DFT results

We ran DFT-r2SCAN on NbO4Zr [#115] and found that its cell volume per atom is 11 A^3/atom.
We ran MACE-MPA-0 (machine-learned potential) on AgBr6Cs2Sb [#123] (at a pressure of 6 GPa) and found that its cell volume per atom is 31 A^3/atom.
When MgO2Zn [#115] is calculated with PET-MAD-S 1.6+D3(BJ) (machine-learned potential), the cell volume per atom is 12 A^3/atom.
We ran PET-OMat-S (machine-learned potential) on C2TaTi [#123] and found that its cell volume per atom is 11 A^3/atom.
We ran DFT-PBEsol on rock-salt CTa [#225] and found that its cell volume per atom is 11 A^3/atom. Experiment gives it a volume of 11.04 Å³/atom (diffraction).
When S4SnTi [#82] (-3% strain applied along the [001] axis) is calculated with DFT (LDA), the cell volume per atom is 24 A^3/atom.
We ran CHGNet 0.3.0 (machine-learned potential) on rhombohedral BaTiO3 [R3m] (at 6 GPa) and found that its cell volume per atom is 13 A^3/atom. As measured, BaTiO3 (R3m) at ambient pressure has a volume of 12.85 Å³/atom (diffraction).
When rock-salt OZn [#225] ((001) biaxial strain, ε = +0.5%) is calculated with DFT-PBE, the cell volume per atom is 10 A^3/atom. Measurements on unstrained OZn (P63mc) find a volume of 11.80 Å³/atom (diffraction).
When Se [#152] is calculated with DFT (LDA), the cell volume per atom is 23 A^3/atom. In experiments on it, the volume is 27.10 Å³/atom (diffraction).
We ran DFT-r2SCAN on β-BW (at a pressure of 10 GPa) and found that its cell volume per atom is 10 A^3/atom. In experiments on BW (I41/amd) at ambient pressure, the volume is 10.27 Å³/atom (diffraction).
We ran DFT-r2SCAN on Mn3AlC [Pm-3m] (at 2.5 GPa) (remark: doubtful) and found that its cell volume per atom is 12 A^3/atom.
We ran DFT-PBE on PtRu4 [#164] and found that its cell volume per atom is 14 A^3/atom.